Calculated properties

We ran DFT (LDA) on PbMnTe2 (C2/m) (in the CaMnTe2 lattice) and found that its largest spin moment on one atom is 4.549 μB. As measured, unstrained Co3Sn2S2 (rhombohedral shandite-type, kagome Co layers, R-3m) has an ordered moment of 0.32 μB (single crystal, for Co, 2 K, bulk magnetization). When shandite Co3Sn2S2 (+1% (0001) biaxial strain, out-of-plane dimension fixed) is calculated with hybrid DFT (HSE06), the largest spin moment on one atom is 0.534 μB. Experiment gives MnTiO3 (R3c) an ordered moment of 3.9 μB (for Mn, 2 K, neutron diffraction). We ran DFT-PBE on MnTiO3-II (remark: not the ground state) and found that its largest spin moment on one atom is 4.422 μB. We ran DFT (r2SCAN) on CdCr2Al2O7 (C2/c) and found that its largest spin moment on one atom is 2.860 μB.